Calculated properties

GW (G0W0 from LDA) run on Cs2HgS (space group Fm-3m) finished: calculated direct gap Eg,dir = 3.029 eV
HSEsol run on TiS₂ (space group P3̄m1), on the lattice of HfS2 finished: calculated direct gap Eg,dir = 1.019 eV
GW (G0W0 from PBE) run on Sn₂Ge₂Se₃Te (space group Pm) finished: calculated direct gap Eg,dir = 0.948 eV
HSE06@PBE run on M'-type YTaO₄, +1% biaxial strain in the (100) plane finished: calculated direct gap Eg,dir = 6.364 eV [lab value: unstrained YTaO4 (C2/c): band gap 5.0 eV (transmittance)]
GLLB-SC run on Ga₃AlAs₄ (space group Amm2), +6.75% shear strain between [100] and [010] finished: calculated direct gap Eg,dir = 0.961 eV [lab value: Ga0.75Al0.25As (alloy, F-43m): band gap 1.81 eV (film, 300 K, direct, reflectivity)]
SCAN run on Ag2S (space group Cmcm), -1.6% biaxial strain in the (001) plane finished: calculated direct gap Eg,dir = 1.472 eV [lab value: unstrained Ag2S (low-temperature monoclinic, P21/c): band gap 1.0 eV (298 K)]
DFT (PBE) run on La₂ScAlO₆ (space group P4/mmm), at 1.5 GPa finished: calculated direct gap Eg,dir = 2.957 eV
DFT (PBE) run on cubic perovskite CaZrO₃ finished: calculated direct gap Eg,dir = 3.641 eV